{"compound": "rock-salt indium arsenide", "space_group": "Fm-3m", "method": "GFN1-xTB (tight binding)", "remark": "without LO-TO splitting", "maximum zone-center phonon frequency (no LO-TO splitting) [cm^-1]": 207, "experiment": "InAs (zincblende, F-43m): highest zone-centre phonon 217.4 cm⁻¹ (300 K, polarized micro-Raman)"}
{"compound": "ordered Sn₀.₂₅Si₀.₇₅", "space_group": "R3m", "system": "+1% axial strain in the [11-20] direction", "method": "GFN1-xTB (tight binding)", "remark": "without LO-TO splitting", "maximum zone-center phonon frequency (no LO-TO splitting) [cm^-1]": 457}
{"compound": "Ge₅Si", "space_group": "P3m1", "system": "biaxial ε_∥ = +2.25%, (11-20) plane", "method": "DFT (PBE)", "remark": "without LO-TO splitting", "maximum zone-center phonon frequency (no LO-TO splitting) [cm^-1]": 364}
{"compound": "WSe2", "system": "sheet", "method": "DFT (PBE)", "remark": "without LO-TO splitting", "maximum zone-center phonon frequency (no LO-TO splitting) [cm^-1]": 299}